First-principles data

rhombohedral Ta4Mo3 [R3m]; PET-OMAD-S (machine-learned potential); bulk elastic modulus: 212 GPa
rhombohedral ordered Mg0.25Cd0.25Zn0.5O [R3m], +1% biaxial strain in the (11-20) plane; r2SCAN; a-axis length: 3.307 angstrom; c-axis length: 33.31 angstrom; ρ: 5.288 g/cm3; average nearest-neighbor distance: 1.994 angstrom; minimum distance from O to its nearest neighbors: 1.949 angstrom; maximum distance from O to its first-shell neighbors: 2.219 angstrom
monoclinic Cd5Be3S7Te [Cm]; PBEsol; atomic volume: 21.2 Å³/atom
orthorhombic PdCu [Pnma]; mBEEF (remark: doubtful: it includes the strain energy of another functional's geometry); E − E(CsCl-type): 22.08 meV per atom
C22H12Se4 [P-1]; LDA (remark: doubtful); hole effective mass (harmonic mean over directions): 2.482 m_e
Ag3GeF7 [R3m], on the lattice of Ag3TiF7; HSE06; calculated band gap Eg: 2.70 eV
orthorhombic ScHfYTi5 [Amm2]; PBEsol; atomic volume: 19.5 Å³/atom
Hg2Cd2SeTe3 [P3m1]; r2SCAN; formation enthalpy: -0.37 eV/atom
monoclinic C10H8N2 [P2_1/c], at 1.5 GPa; BEEF-vdW; atomic volume: 10.2 Å³/atom [experiment: C10H8N2 (P21/c) at ambient pressure: volume 10.67 Å³/atom (100 K, diffraction)]
monoclinic Fe2PdPtTe8 [C2/m]; PBEsol+SOC; net magnetization: 0.12 μB per atom
Ba2SrAl2SnSe9 [P-3m1]; rSCAN; N(E) within ~0.4 eV of EF: 0.544 states/eV per atom
tetragonal Ba3Ni2O6 [I4/mmm]; HLE17; calculated band gap Eg: 0.00 eV
trigonal Mn2Fe3Al4 [P-3m1], at 12 GPa; r2SCAN; N(E) within ~0.2 eV of EF: 0.460 states/eV per atom; near-EF spin polarization: -13.98 %; maximum local spin moment: 3.026 Bohr magnetons
tetragonal CrZn3 [I4/mmm]; PET-OMat-S (machine-learned potential); wavenumber of the lowest-lying optical phonon at the Brillouin zone centre (negative if imaginary): 102.0 cm⁻¹
orthorhombic MgCaSTe [Amm2], on the lattice of MgCdSTe; HSE06; calculated Eg (direct): 1.956 eV
trigonal HgB2C8N8 [P-3m1], at 0.5 GPa; HSE06+D3; calculated Eg (direct): 6.443 eV
LiCuZnHfS4 [P222]; r2SCAN; calculated Eg (direct): 1.711 eV
orthorhombic MnAg5 [Cmmm]; MACE-MPA-0 (machine-learned potential) (remark: without LO-TO splitting); top zone-centre optical mode: 162 cm⁻¹
rhombohedral BaCoZnAl [R3m]; PBEsol; formation enthalpy: -0.12 eV/atom
tetragonal VWFe [P4/nmm]; TM (remark: doubtful); calculated band gap Eg: 0.00 eV
tetragonal MgGa6Al [P4/mmm], at 7.5 GPa; HSEsol; calculated band gap Eg: 0.00 eV
trigonal HfTiVTe6 [P3m1]; rev-vdW-DF2; N(E) within ~0.2 eV of EF: 0.564 states/eV per atom; near-EF spin polarization: 38.34 %; maximum local spin moment: 1.342 Bohr magnetons
hexagonal TaCo5 [P-62m], on the lattice of TaCu5; PBEsol+DMFT; calculated band gap Eg: 0.00 eV
monoclinic Y2SSe2 [C2/m]; PET-MAD-S 1.6 (machine-learned potential); formation enthalpy: -2.28 eV/atom